DFT (r2SCAN) predicts that ZrAgGa2 (P4/mmm, tetragonal) (ε_biax = +1.5% in the (001) plane) has a frequency of the lowest Γ-point optical mode (negative values denote imaginary frequencies) of 90.97 cm⁻¹. BLYP gives CsAg5Bi2 (P3m1) a N(E) within ~0.2 eV of EF of 0.353 states/eV per atom. DFT (r2SCAN) gives BaO (F-43m) an average volume per atom of 26.0 Å^3/atom. DFT (PBEsol) predicts that Co2Ni3Ag (P4/mmm) (+1.5% biaxial strain in the (001) plane, other dimensions held) has a N(E) within ~0.2 eV of EF of 1.085 states/eV per atom, a spin polarization ratio near the Fermi energy of -72.21 %, a largest atomic spin magnetic moment of 1.780 μB, a ΔE vs. the undeformed cell of 6.858 meV/atom and a mean biaxial stress (tension positive) of 6.009 GPa. DFT (PBEsol) gives CsSiTe3 (P-1, triclinic) a K0 of 13 GPa. DFT (PBEsol) predicts that Ta2MoWC2 (P3m1) has a second-order elastic constant C33 of 520.3 GPa, a second-order elastic constant C44 of 146.4 GPa, an isotropically averaged Drude plasma energy of 5.305 eV, a ħω_p,ab of 5.244 eV, an ωp ∥ c of 5.423 eV and a directionally averaged resistivity–mean free path product of 11.12 10⁻¹⁶ Ω m². rev-vdW-DF2 gives InGa5AlSb7 (R3m) (remark: doubtful: it includes the strain energy of another functional's geometry) a ΔEf of -0.11 eV per atom. DFT (PBEsol) gives chalcopyrite AgAlSe2 (I-42d) (-1% uniaxial strain along [001]) (remark: doubtful) an average ε∞ of 7.380 and a directionally averaged long-wavelength refractive index of 2.716. Experimentally, unstrained AgAlSe2 (chalcopyrite, I-42d) has a refractive index of 2.47. PET-OMAD-S (machine-learned potential) predicts that AgIrS2 (P-3m1, trigonal) has a ΔEf of -0.21 eV per atom. DFT (PBEsol) gives ordered ScTe0.5S0.5 (R-3m, rhombohedral) (at the lattice parameters of Y2TeS) (remark: doubtful) an ωp ∥ c of 0.740 eV and an out-of-plane (c-axis) ρλ product of 280.1 10⁻¹⁶ Ω m². DFT (PBEsol) gives FeCo4Al3 (P4/mmm) (on the lattice of FeCo4Ga3) (remark: without LO-TO splitting) a highest optical phonon frequency at Γ of 394 cm⁻¹. DFT (r2SCAN) gives MoCuZn (P4mm) a ρ of 9.175 g/cm^3, a mean nearest-neighbour distance of 2.601 Å, a cell parameter a of 2.613 Å, a lattice constant c of 11.93 Å and an average of the 12 shortest interatomic distances from the Cu site of 2.666 Å. DFT (PBEsol) gives HfTi2IrAu2Al3 (Amm2, orthorhombic) a frequency of the lowest Γ-point optical mode (negative values denote imaginary frequencies) of 87.35 cm⁻¹, an electron-phonon coupling strength λ of 0.374 and an electronic MFP λe (T = 300 K) of 3.517 nm. DFT (PBEsol) predicts that SrHfF6 (Fm-3m, cubic) (Fm-3m starting geometry) has an average volume per atom of 21.4 Å^3/atom. When SrHfF6 (P21/c) is measured, the volume is 15.94 Å³/atom (293 K, diffraction). PET-OMat-S (machine-learned potential) predicts that CsBr2 (C2/m, monoclinic) has an average volume per atom of 48.4 Å^3/atom. SevenNet-0 (machine-learned potential) gives K3SbS3 (R3m, rhombohedral) a ΔEf of -0.95 eV per atom. DFT (PBEsol) gives NiCuP2 (P-3m1, trigonal) an average volume per atom of 13.0 Å^3/atom. DFT (r2SCAN) predicts that ScIn2GaN4 (Pmm2) (remark: without LO-TO splitting) has a highest optical phonon frequency at Γ of 620 cm⁻¹. DFT (r2SCAN) gives RhNi2Ag3 (P4/mmm) (remark: without LO-TO splitting) a highest optical phonon frequency at Γ of 228 cm⁻¹. WC predicts that Na3AuTe2 (R-3c, rhombohedral) (remark: without LO-TO splitting) has a highest optical phonon frequency at Γ of 197 cm⁻¹. DFT (r2SCAN) predicts that GaFeN8 (P-1, triclinic) (remark: doubtful: two programs disagree under PBEsol) has a ΔEf of 0.58 eV per atom. DFT (PBEsol) gives Pb5SnS6 (P-3m1) (remark: without LO-TO splitting) a highest optical phonon frequency at Γ of 234 cm⁻¹. DFT (r2SCAN) gives Sc6IrRu3Tl2 (I4mm) a ρ of 8.764 g/cm^3, a mean nearest-neighbour distance of 2.811 Å, a cell parameter a of 4.615 Å, a lattice constant c of 20.89 Å, an average distance d_avg from Ru to the 8 nearest atoms of 2.776 Å and an average distance d_avg from Ir to the 8 nearest atoms of 2.788 Å. DFT (r2SCAN) gives Sn3Te2Se (R32, rhombohedral) (remark: without LO-TO splitting) a highest optical phonon frequency at Γ of 99 cm⁻¹.